DFT results

GaAlAs2 [P3m1] by HSE06 => calculated largest E_g near the Fermi energy 1.702 eV, calculated ε(lowest unoccupied) − ε(highest occupied) 1.702 eV
monoclinic Ba4SiCl4(110) slab [C2/m], thickness t = 13.2 Å by WC => electron affinity (EA) 2.03 eV
tetragonal WNi3Zn2(101) slab [P4/mmm], thickness t = 10.3 Å by PBEsol => electronic DOS in a window of about ±0.2 eV centered on the Fermi energy 0.661 states/eV per atom
orthorhombic Pd6CuAl2(100) slab [Fmmm], thickness t = 4.0 Å by HSE06 => calculated bandgap energy 0.00 eV
monoclinic Pt2Cu3 [C2/m], point defect B_{i}⁰, periodic cell with 30 atoms by vdW-DF3-opt1 => electronic DOS in a window of about ±0.4 eV centered on the Fermi energy 0.530 states/eV per atom
tetragonal Tl6SI4 [P4/mnc] by HSE06 => unit-cell parameter a 9.475 angstrom, lattice constant c 9.903 angstrom; vs lab value: a = 9.176, c = 9.588 Å (293 K, diffraction)
trigonal Mg3Y3Zn2Al [P31m], point defect V_{Zn}⁰, periodic cell with 27 atoms by rev-vdW-DF2 => electronic DOS in a window of about ±0.4 eV centered on the Fermi energy 0.757 states/eV per atom
hexagonal vanadium diselenide [P63/mmc], nanosheet, 4-layer by rVV10 => net magnetic moment μ 0.28 μB/atom
cubic ordered BaZr0.5Ti0.5O3 [Fm-3m], point defect Ti_{i}⁰, 30-atom supercell, elemental reference states by SevenNet-0 (machine-learned potential) => E_form 3.94 eV
rhombohedral Zr4NbN5 [R-3m], point defect V_{N}⁰ (site 3 of 3), periodic cell with 30 atoms by HSE12 => electronic DOS in a window of about ±0.4 eV centered on the Fermi energy 0.266 states/eV per atom
orthorhombic ordered Sr0.5Ca0.5Ir2In2 [Cmmm] by rev-vdW-DF2 => formation energy from the elements -0.29 eV/atom
Cu2ZnSnSe2Te2 [Fmm2] by PBEsol => electronic DOS in a window of about ±0.4 eV centered on the Fermi energy 0.186 states/eV per atom
WMoSe4 [P-6m2], Ga substituting for W, 1 in 4 by r2SCAN+rVV10 => unit-cell parameter a 3.363 angstrom, lattice constant c 12.93 angstrom, average nearest-neighbor distance at the 6-coordinate dopant site 2.569 angstrom, change in cell volume per atom 2.055 %
cubic LaLu3Al4O12 [Im-3m] by MACE-MPA-0 (machine-learned potential) => highest Γ-point phonon frequency of the simulation cell 813.1 cm-1
MgCd2Zn2Se5 [R3m], (11-20) surface, 6.2 Å film by HSE03 => calculated bandgap energy 2.52 eV
tetragonal ScCo2Sn [P4/mmm] by HSE06 => bulk modulus K 65 GPa
cubic WRu2Zn [Fm-3m], point defect Zn_{W}⁰, periodic cell with 32 atoms by r2SCAN+D3(BJ) => electronic DOS in a window of about ±0.4 eV centered on the Fermi energy 0.350 states/eV per atom
monoclinic Ca3Ag2F8(001) slab [P2/m], thickness t = 9.6 Å by HSE03+SOC => IP 7.20 eV
chalcopyrite ZnGeSb2, point defect Te_{Sb}, 1-in-16 replacement by r2SCAN+D3(BJ)-ATM => substitutional energy 0.30 eV
MnZnFe4O8 [F-43m], neutral H interstitial, 28-atom cell, from the pure elements by HSE06 (remark: doubtful: it includes the strain energy of another functional's geometry) => E_form 1.10 eV
orthorhombic titanium monotelluride [Pnma] by r2SCAN+rVV10 (remark: doubtful: it includes the strain energy of another functional's geometry) => formation energy from the elements -0.80 eV/atom
cubic ordered Zn0.25Cd0.75Se [P-43m], point defect Cd_{Zn}⁰, periodic cell with 32 atoms by r2SCAN => average outward movement of the atoms coordinating the defect site 0.169 angstrom, maximum atomic displacement in the host lattice 0.169 angstrom
tetragonal LaCoBC [P4/nmm], point defect V_{B}⁰, 32-atom supercell, elemental reference states by PBEsol => E_form -1.49 eV
tetragonal Fr4OCl2(100) slab [I4/mmm], thickness t = 8.7 Å by HISS => calculated smallest direct gap 1.505 eV